Simulation summary

PBE+D3(BJ) run on rhombohedral InGaAsSb (space group R3m, rhombohedral), [0001] axis strained uniaxially by -1% finished: density of states N(E) averaged over approximately EF ± 0.2 eV = 0.100 states/eV per atom
GW (G0W0@PBE) run on monoclinic BaC2 (space group C2/c, monoclinic) finished: computed smallest direct gap = 4.010 eV
LAK run on orthorhombic Cs2AuInCl6 (space group Pmn2_1, orthorhombic), under an applied pressure of 4 GPa finished: computed smallest direct gap = 1.591 eV
PET-MAD-S 1.6 (machine-learned potential) run on rhombohedral Ti2Si3C5 (space group R3m, rhombohedral) finished: shear modulus (VRH average) = 106.9 GPa, Young's modulus E in the Hill approximation = 269.2 GPa, elastic stiffness c11 = 369.3 GPa, elastic stiffness c12 = 91.72 GPa, elastic stiffness c13 = 97.07 GPa, elastic stiffness c33 = 365.9 GPa
PBE run on HfZr2NbO8 (space group P-4m2), -1.5% biaxial strain in the (001) plane (remark: doubtful: the average over energy may be far from the value at the Fermi level itself, and can even change the other way) finished: density of states N(E) averaged over approximately EF ± 0.4 eV = 0.263 states/eV per atom
PET-OMat-S (machine-learned potential) run on trigonal In2GaAsSb2 (space group P3m1, trigonal) finished: formation enthalpy = -0.15 eV/atom
GFN1-xTB (tight binding) run on rhombohedral Ti5CN4 (space group R-3m, rhombohedral), (0001) biaxial strain, ε∥ = +2%, ε⊥ = 0 finished: strain-induced change in total energy = 14.14 meV per atom, mean biaxial stress (tension positive) = 10.08 GPa
PBEsol run on cubic perovskite LaAlO3, (111) biaxial strain, ε = +2.4% (remark: doubtful) finished: harmonic average of the effective mass of holes over crystal directions = 0.907 m₀
rev-vdW-DF2 run on trigonal WMo2Te6 (space group P3m1, trigonal) finished: formation enthalpy = -0.18 eV/atom
HSE06@PBE run on CuAu-type InGaP2, [110] axis strained uniaxially by +0.75% finished: computed energy gap = 1.71 eV; vs experimental value: unstrained In0.5Ga0.5P (alloy): band gap = 1.99 eV (13 K, direct)
LDA run on hexagonal K5AgTe3 (space group P-62m, hexagonal) finished: average volume per atom = 40.1 Å^3/atom
Stillinger-Weber (force field) run on hexagonal Hg2SSe (space group P6_3mc, hexagonal) finished: softest optical mode frequency at q = 0 (negative if unstable) = 32.80 cm^-1
PET-OMAD-S (machine-learned potential) run on tetragonal NbGe2 (space group I4/mmm, tetragonal) finished: average volume per atom = 16.0 Å^3/atom
SevenNet-0 (machine-learned potential) run on Sn3N2P2 (space group P21/m) (remark: doubtful: it relaxed to a cell whose proportions differ from the given one's by over 8%) finished: average volume per atom = 22.3 Å^3/atom
PBE run on GaSe, nanosheet finished: softest optical mode frequency at q = 0 (negative if unstable) = 52.22 cm^-1
PET-OMAD-S (machine-learned potential) run on Ti2NbN3 (space group I4/mmm) finished: average volume per atom = 9.7 Å^3/atom
r2SCAN run on orthorhombic Ge3Si11 (space group Imm2, orthorhombic), +3% uniaxial deformation along [100], cell otherwise fixed finished: harmonic average of the effective mass of holes over crystal directions = 0.201 m₀, strain-induced change in total energy = 10.43 meV per atom, uniaxial stress (tension positive) = 5.298 GPa
TPSS run on hexagonal MnTe (space group P6_3/mmc, hexagonal), (0001) biaxial strain, ε = +2.4% (remark: doubtful) finished: density of states N(E) averaged over approximately EF ± 0.2 eV = 0.241 states/eV per atom
PBE run on ScInN2 (space group P4/mmm) finished: shear modulus (VRH average) = 113.3 GPa, Young's modulus E in the Hill approximation = 281.0 GPa, elastic stiffness c11 = 359.9 GPa, elastic stiffness c12 = 68.57 GPa, elastic stiffness c13 = 121.4 GPa
r2SCAN run on MnP-type FeAs (space group Pnma, orthorhombic), (010) biaxial strain, ε∥ = +2.4%, ε⊥ = 0 finished: magnetization M = 0.00 μB/atom
PBEsol run on GeTiO3 (space group P4mm) (remark: without LO-TO splitting) finished: highest optical phonon frequency at Γ = 822 cm^-1
PBEsol run on tetragonal Ag2Cu2Al (space group I4mm, tetragonal), (001) biaxial strain, ε∥ = -2.4%, ε⊥ = 0 finished: ⟨dNN⟩ = 2.530 angstrom, min. Ag–1NN distance = 2.615 angstrom, longest Ag bond length in the first coordination shell = 3.093 angstrom
SCC-DFTB (tight binding) run on hcp Ag (space group P63/mmc), -1.2% biaxial strain in the (10-10) plane finished: average volume per atom = 19.2 Å^3/atom; vs experimental value: unstrained Ag (P63/mmc): volume = 17.81 Å³/atom (diffraction)
PBE+D3(BJ) run on trigonal Pb2CdI6 (space group P3m1, trigonal) finished: electron effective mass m* = 0.60 m₀
HSE06 run on SnGe3Se4 (space group Pm), -3.6% uniaxial strain along [010] finished: computed smallest direct gap = 1.263 eV
PBE run on orthorhombic VNiZn (space group Imm2, orthorhombic) finished: average volume per atom = 12.5 Å^3/atom
PET-OMat-S (machine-learned potential) run on monoclinic TiPt7Si5Ge3 (space group Pm, monoclinic) finished: average volume per atom = 16.0 Å^3/atom
r2SCAN run on Y2CdS4 thiospinel, under an applied pressure of 0.5 GPa finished: computed energy gap = 1.57 eV
PBE run on rhombohedral ZrMoN2 (space group R-3m, rhombohedral) finished: average volume per atom = 11.1 Å^3/atom
LDA run on tetragonal Sn (space group P4/nmm, tetragonal), [001] axis strained uniaxially by +2% (remark: doubtful: it relaxed to a cell whose proportions differ from the given one's by over 8%) finished: average volume per atom = 27.6 Å^3/atom; vs experimental value: unstrained Sn (I41/amd): volume = 27.05 Å³/atom (diffraction)
r2SCAN run on TiTaRu2 (space group P4/mmm) (remark: without LO-TO splitting) finished: highest optical phonon frequency at Γ = 279 cm^-1
PET-OMat-S (machine-learned potential) run on rhombohedral CoNi2Cu2 (space group R3m, rhombohedral) finished: K0 = 178 GPa